{"compound": "Pt2TiS2Se4", "system": "atomically thin sheet, +2% uniaxial strain along a shortest lattice vector", "method": "DFT (PBE)", "theoretical band gap [eV]": 0.72}
{"compound": "AlN", "system": "-1% uniaxial strain along [0001]", "method": "PBE0", "theoretical band gap [eV]": 6.27, "experimental value": "unstrained AlN (wurtzite, P63mc): band gap 6.2 eV (300 K, direct)"}
{"compound": "PbTiO3", "space_group": "Amm2", "method": "GW (G0W0 from PBE)", "theoretical band gap [eV]": 3.41}
{"compound": "trigonal In3BP3Sb", "space_group": "P3m1", "method": "DFT (PBE)", "theoretical band gap [eV]": 0.00}
{"compound": "trigonal Al3Ga5As8", "space_group": "P3m1", "system": "P3m1 order with 38% unlike pairs", "method": "HSE06@PBE", "theoretical band gap [eV]": 1.17}
{"compound": "PTaO4", "space_group": "Cmcm", "method": "WC", "theoretical band gap [eV]": 0.00}
{"compound": "K4SiCO6", "space_group": "C2", "system": "at 8 GPa", "method": "DFT (PBE)", "theoretical band gap [eV]": 3.14}
{"compound": "Sn3GeO4", "space_group": "Cm", "method": "rSCAN", "theoretical band gap [eV]": 1.68}
{"compound": "rhombohedral BiSb3Se3Te3", "space_group": "R3m", "system": "+0.8% uniaxial strain along [100]", "method": "SCAN", "theoretical band gap [eV]": 0.22}
{"compound": "CsW3Cl9", "space_group": "P-3", "system": "+1.6% biaxial strain in the (0001) plane", "method": "r2SCAN meta-GGA", "theoretical band gap [eV]": 0.00}
{"compound": "Pb2HfSnO6", "space_group": "Pmm2", "method": "HSE06@PBE", "theoretical band gap [eV]": 3.84}
{"compound": "cubic C", "space_group": "Fd-3m", "method": "DFT (PBE)", "theoretical band gap [eV]": 4.16, "experimental value": "band gap 5.5 eV (diamond, 300 K)"}
{"compound": "CsCl-type LiF", "system": "at 6 GPa", "method": "HSE06@PBE", "theoretical band gap [eV]": 10.67, "experimental value": "LiF (Fm-3m) at ambient pressure: band gap 13.6 eV (direct)"}
{"compound": "defect pyrochlore W2CsO6", "system": "+2% biaxial strain in the (001) plane, other dimensions held", "method": "DFT (PBEsol)", "theoretical band gap [eV]": 0.00}
{"compound": "alpha-CaF2", "system": "-1% biaxial strain in the (001) plane", "method": "PBE+D3", "theoretical band gap [eV]": 7.16, "experimental value": "unstrained CaF2 (fluorite, Fm-3m): band gap 12.2 eV (low temperature)"}
{"compound": "diamond cubic Si", "space_group": "Fd-3m", "method": "DFT-LDA", "theoretical band gap [eV]": 0.56, "experimental value": "band gap 1.1 eV (crystalline)"}
{"compound": "Sn4S5Se3", "space_group": "R3m", "method": "r2SCAN meta-GGA", "theoretical band gap [eV]": 0.96, "experimental value": "SnS1.25Se0.75 (alloy, P-3m1): optical gap 1.71 eV (300 K, piezoreflectance)"}
{"compound": "tetragonal AgLaOS", "space_group": "P4/nmm", "method": "HSE06@PBE", "theoretical band gap [eV]": 2.51}
{"compound": "rhombohedral YScO3", "space_group": "R3c", "system": "-2.25% uniaxial strain along [0001], other dimensions held", "method": "WC", "theoretical band gap [eV]": 4.37, "experimental value": "YScO3 (amorphous): band gap 6.0 eV (film)"}
{"compound": "tetragonal SnHfSr3O7", "space_group": "I4mm", "system": "+1.5% biaxial strain in the (001) plane", "method": "DFT (PBEsol)", "theoretical band gap [eV]": 2.89}
{"compound": "MgCoO2", "space_group": "P4/mmm", "method": "r2SCAN meta-GGA", "theoretical band gap [eV]": 0.00}
{"compound": "cubic SnPtHf", "space_group": "F-43m", "method": "r2SCAN meta-GGA", "theoretical band gap [eV]": 1.05}
{"compound": "monoclinic NbTaO5", "space_group": "P2/m", "method": "HSE06@PBE", "theoretical band gap [eV]": 3.70}
{"compound": "monoclinic Ge2SeTe", "space_group": "Cm", "system": "+2% biaxial strain in the (010) plane", "method": "PBE0@PBE", "theoretical band gap [eV]": 1.24}
{"compound": "orthorhombic In4Te3S", "space_group": "Cmmm", "system": "+1.6% biaxial strain in the (001) plane, other dimensions held", "method": "DFT (PBE)", "theoretical band gap [eV]": 0.24}
{"compound": "hexagonal Fe4MnV", "space_group": "P-6m2", "method": "WC", "remark": "doubtful", "theoretical band gap [eV]": 0.00}
{"compound": "rhombohedral Hg5Se2Te3", "space_group": "R-3m", "system": "on the lattice of Cd5Se2Te3", "method": "DFT-LDA", "theoretical band gap [eV]": 0.00}
{"compound": "wurtzite InN", "space_group": "P63mc", "method": "PBE0", "theoretical band gap [eV]": 1.42, "experimental value": "band gap 0.7 eV (approximate)"}
{"compound": "CdZn3S2Te2", "space_group": "P-4m2", "system": "+0.8% biaxial strain in the (001) plane", "method": "DFT-LDA", "theoretical band gap [eV]": 0.98}
{"compound": "orthorhombic Pb2TeSe", "space_group": "Pmc21", "method": "rVV10", "theoretical band gap [eV]": 0.47, "experimental value": "PbSe0.5Te0.5 (alloy, Fm-3m): band gap 0.3 eV (300 K, optical gap)"}
{"compound": "orthorhombic MnCs2Te2", "space_group": "Ibam", "system": "-4.5% uniaxial strain along [010], other dimensions held", "method": "r2SCAN meta-GGA", "theoretical band gap [eV]": 1.82}
{"compound": "BiSbTe3", "system": "atomically thin sheet", "method": "DFT (PBE)", "theoretical band gap [eV]": 0.80}